DFT results

rhombohedral CrBr3, sheet, 2 layers / r2SCAN+rVV10 / electron affinity (EA) 4.9 eV
Sc2Ni2SnTe (R3m) / PET-OMat-S (machine-learned potential) / volume per atom 19 Å^3/atom
Mg1 O4 Sn3 (#107), sheet, 1 layer / vdW-DF-C09 / ΔHf -1.5 eV/atom
brucite-type H2CdO2, sheet, 1 layer / LDA / cleavage energy 0.9 J/m²
(10-11) Al1 Ga1 O3 surface (#148), 8.1 Å film / PBE0@PBE / calculated bandgap 5.3 eV [expt.: Al1 Ga1 O3 (alloy, R-3c): band gap = 6.45 eV (film, XPS energy-loss onset)]
Al1 Cu3 In2 O6 (#164), neutral Al-site vacancy, 48-atom cell, from the pure elements / PBEsol / E_form 8.4 eV
Al4 As3 Ga2 N1 P2 (#8) / PET-MAD-S 1.6 (machine-learned potential) / volume per atom 20 Å^3/atom
ThCr2Si2-type LaPd2As2, neutral Pd-site vacancy, 25-atom cell / PBE / DOS near EF (about ±0.4 eV) 0.380 states/eV per atom
(11-20) Al1 Ga1 N2 surface (#166), 8.8 Å film / PBE+D3(BJ) / calculated bandgap 0.5 eV
Hf3 N4 Ti1 (#221), substitutional vanadium on the Ti site, 1 in 4 / PBEsol / DOS near EF (about ±0.4 eV) 0.373 states/eV per atom / spin polarization around the Fermi energy 5.11 % / total magnetic moment per cell 1.513 μ_B / maximum atom-resolved spin moment 1.483 μ_B
Be2 Se3 Te3 Zn4 (#8) / PET-OMat-S (machine-learned potential) / ΔHf -0.5 eV/atom
As1 K1 Mg1 (#129), substitutional Al on the Mg site, 1 in 8 / PBE / lattice parameter a 4.588 Å / c lattice constant 7.874 Å / ⟨d⟩ from the doped site to its 4 NNs 2.660 Å / volumetric strain based on volume per atom 0.573 %
(10-10) Al2 Co1 surface (#164), 4.8 Å film / PBE / vacuum work function 4.1 eV
(110) CsCl-type IrGa surface, 6.5 Å film / PET-OMat-S (machine-learned potential) / γ_surf 1.2 J/m²
(110) Br2 Cs2 I4 Sn1 surface (#44), 20.6 Å film / PBE / valence band maximum below the vacuum level 5.8 eV
Fe1 Ni1 O6 Sr2 (#123) / PBE / maximum atom-resolved spin moment 2.631 μ_B